r2SCAN+D4 gives orthorhombic SbOF (antimony(III) oxyfluoride) (Pca2_1) a calculated band gap of 3.69 eV.
DD-r2SCANH with spin-orbit coupling predicts that Cs2BrCl5 (P21/m) has a calculated band gap of 5.25 eV.
r2SCAN gives Be2SiSe4 (I-4) a calculated band gap of 2.38 eV.
HSE06 predicts that delta-lithium aluminate has a calculated band gap of 8.15 eV.
GW (G0W0@r2SCAN) gives KB4N4Cl (P3m1) a calculated band gap of 6.36 eV.
DD-r2SCANH gives rhombohedral NaScS2 (R-3m) a calculated band gap of 3.21 eV.
Experimentally, Sc2O3 (Ia-3) has a band gap of 6.0 eV (approximate). HSE06 predicts that Sc2O3 (R-3c) has a calculated band gap of 6.03 eV.
r2SCAN predicts that rhombohedral SrGeF (R-3m) has a calculated band gap of 1.06 eV.
HSE06 gives monoclinic TlBiCl4 (P2/c) a calculated band gap of 3.85 eV.
DD-r2SCANH predicts that rhombohedral LiClF2 (R-3m) has a calculated band gap of 5.64 eV.
r2SCAN gives LiPt2Al (P4/mmm) a calculated band gap of 0.00 eV.
r2SCAN predicts that hexagonal BaGaSbO (P6_3mc) has a calculated band gap of 1.29 eV.
HSE06 predicts that triclinic K2SnH2S3 (P1) has a calculated band gap of 2.85 eV.
r2SCAN+rVV10 gives triclinic SiClF2 (P-1) a calculated band gap of 1.99 eV.
G0W0 with spin-orbit coupling predicts that monoclinic K2SnGeH6 (Pm) has a calculated band gap of 3.78 eV.
r2SCAN predicts that CaAsN (Pnma) has a calculated band gap of 0.27 eV.
In the lab, PbHfO3 (perovskite, Pbam) shows a band gap of 3.4 eV (optical measurement). r2SCAN gives rhombohedral PbHfO3 (lead hafnate) (R3c) a calculated band gap of 3.47 eV.
HSE06 predicts that tetragonal RbKTa2O6 (P4/mmm) has a calculated band gap of 3.71 eV.
HSE06 predicts that monoclinic K2Hf(BO3)2 (P2_1/m) has a calculated band gap of 5.97 eV.
r2SCAN+rVV10 predicts that orthorhombic CsInSBr2 (Pnma) has a calculated band gap of 2.90 eV.
HSE06 predicts that monoclinic OsAsP (P2/m) has a calculated band gap of 1.14 eV.
HSE06 predicts that PrP (Fm-3m) (remark: 4f levels left out) has a calculated band gap of 0.00 eV.
r2SCAN gives tetragonal CaNiPH (P4/nmm) a calculated band gap of 0.00 eV.
r2SCAN+rVV10 gives orthorhombic Ca7Tl2N2Te (Cmmm) a calculated band gap of 0.00 eV.
HSE06 gives orthorhombic Na2Ni3S4 (Fddd) a calculated band gap of 1.84 eV.
HSE06 gives Mg2SBr2 (P-3m1) a calculated band gap of 4.95 eV.
HSE06 gives orthorhombic NaZnWN3 (Cmme) a calculated band gap of 2.02 eV.
DD-r2SCANH with spin-orbit coupling gives CsNbMoO6 (Ima2) a calculated band gap of 4.09 eV.
HSE06 gives orthorhombic CsSn2F5 (Imm2) a calculated band gap of 4.40 eV.
HSE06 gives cubic LiSr2CuH6 (Pm-3m) a calculated band gap of 1.32 eV.
HSE06 predicts that orthorhombic Li2Al3O4N (Cmc2_1) has a calculated band gap of 5.61 eV.
HSE06 gives orthorhombic NaLiPdSe2 (Cmc2_1) a calculated band gap of 1.21 eV.